- FeCoB (Fmmm): DFT (PBEsol) formation energy from the elements -0.34 eV per atom
- Na2ClF (110) surface (P4/mmm, No. 123), 13.3 Å thick layer: DFT (PBEsol) CBM depth below vacuum 1.38 eV
- wurtzite GaAs (P63mc), (10-10) surface, 14.1 Å film: PBE+D3 (remark: doubtful: it includes the strain energy of another functional's geometry) surface formation energy 0.66 J/m²; vs observed: GaAs (F-43m): surface energy 0.87 J/m² ((110) face, fracture energy, fracture experiments)
- Li2TaNbO6 (R3, No. 146), Va_Li⁰ (site 1 of 2), supercell size: 40 atoms, reference: pure elements: DFT (PBEsol) defect formation enthalpy ΔH_f 5.16 eV
- TaNb2P3 (Cm, No. 8), Va_Ta⁰ (site 1 of 2), periodic cell with 36 atoms: r2SCAN meta-GGA theoretical energy separation between the highest filled and lowest empty states 0.000 eV
- α-quartz silicon(IV) oxide (0001) surface, 7.3 Å thick layer: DFT (PBE) theoretical minimum vertical band gap 3.843 eV; vs observed: bulk SiO2 (P42/mnm): optical gap 8.75 eV (single crystal, 290 K, optical absorption threshold)
- PdNiGe2 (100) surface (Pmn2_1, No. 31), 5.3 Å thick layer: DFT (PBEsol) surface formation energy 1.40 J/m²
- zinc blende gallium monophosphide (110) surface (F-43m, No. 216), 9.6 Å thick layer: CHGNet 0.3.0 (machine-learned potential) surface formation energy 0.42 J/m²; vs observed: surface energy 1.5 J/m² (single crystal, (110) face, indentation bend fracture)
- PbSn (R-3m, No. 166): DFT (PBE) (remark: doubtful: the k-mesh, or the interpolation on it, may be too coarse) electronic DOS in a window of about ±0.4 eV centered on the Fermi energy 0.671 states/eV per atom
- Al5GaAs6 (P31m, No. 157): DFT (PBE) frequency of the highest optical mode at Γ in the computed cell 345.8 cm⁻¹, excess enthalpy over a mechanical mixture of P63mc GaAs and P63mc AlAs 1.708 meV atom⁻¹
- nickel monosilicide (NiSi), slab model of the (001) surface, with a thickness of about 8 Å: DFT (PBE) unit-cell edge length a 3.387 Å, b 5.146 Å, mean NN distance 2.280 Å, thickness between the outermost atoms 7.008 Å
- Hf2Zr2Si4Se3S (I4mm): DFT (PBE) (remark: doubtful) G_VRH 62.15 GPa, Hill Young's modulus E_H 147.2 GPa, isotropic Poisson ratio (VRH) 0.185, longitudinal sound speed in the polycrystalline material 4.827 km/s, v_t (polycrystal) 3.002 km/s, Debye temperature from elastic constants 372.6 K
- manganese monotelluride (MnTe) (P-3m1, No. 164), Fe_Mn, -3% biaxial strain in the (0001) plane, 1/18 doping: DFT (PBEsol) (remark: doubtful: it includes the strain energy of another functional's geometry) energy of substitution 0.79 eV
- B27 titanium monosilicide (001) surface, 10.0 Å thick layer: r2SCAN meta-GGA surface formation energy 2.58 J/m²
- NaSc3HgSbAs3 (R3m, No. 160): DFT (PBE) G_VRH 13.06 GPa, Hill Young's modulus E_H 35.61 GPa, frequency of the highest optical mode at Γ in the computed cell 285.8 cm⁻¹, excess enthalpy over a mechanical mixture of P-43m NaSc3HgSb4 and P-43m NaSc3HgAs4 1.689 meV atom⁻¹
- In2Ga4As3P3 (Cm): rSCAN (remark: doubtful: it includes the strain energy of another functional's geometry) excess enthalpy over a mechanical mixture of Cm InGa2P3 and Cm InGa2As3 5.900 meV atom⁻¹